Al<sub>2</sub>CS (space group R3m), -1% uniaxial strain along [11-20] by PBE -> calculated energy band gap 0.81 eV
Al<sub>10</sub>MoNb (space group P312) by PET-OMat-S (machine-learned potential) -> incompressibility 110 GPa
rutile hafnia (space group P4<sub>2</sub>/mnm) by HSE06 -> calculated energy band gap 5.61 eV [measured: HfO2 (phase not stated): band gap = 5.6 eV]
ordered MgTe<sub>0.25</sub>Se<sub>0.75</sub> (space group R3m) by LDA -> hole eff. mass (directional harmonic avg.) 0.446 m_0
ordered InP<sub>0.25</sub>As<sub>0.25</sub>Sb<sub>0.5</sub> (space group R3m), +4.5% shear strain between [1-100] and [0001] by PET-OMat-S (machine-learned potential) -> strain energy 3.908 meV per atom, σ<sub>shear</sub> 0.873 GPa
SnPbBa<sub>2</sub>O<sub>6</sub> (space group P4/mmm), +3% biaxial strain in the (001) plane by PET-OMAD-S (machine-learned potential) -> V/N 15.6 Å^3/atom
barium disulfide (space group Cmmm) by r²SCAN+D3(BJ) -> calculated lowest direct band-gap energy E<sub>dir</sub> 1.810 eV
Mg<sub>3</sub>B<sub>5</sub>C (space group Amm2) by r2SCAN (remark: doubtful: it includes the strain energy of another functional's geometry) -> enthalpy of formation -0.18 eV atom⁻¹
2H-tungsten diselenide by LDA -> hole eff. mass (directional harmonic avg.) 0.904 m_0 [measured: WSe2 (1H monolayer, P63/mmc): hole mass = 0.4 m_e (monolayer, doped, scanning SET compressibility)]
Pb<sub>2</sub>LaNaO<sub>6</sub> (space group I-42m), on the lattice of NaLaTi2O6 by mBJ -> hole eff. mass (directional harmonic avg.) 0.578 m_0
ReZrS<sub>3</sub>Te (space group P3m1), +2.4% biaxial strain in the (0001) plane, other dimensions held by r2SCAN -> calculated energy band gap 0.00 eV
cubic cadmium selenide (space group F-43m) by GW (G0W0 from LDA) -> calculated lowest direct band-gap energy E<sub>dir</sub> 1.031 eV [measured: band gap = 1.7 eV (sphalerite, 300 K, direct)]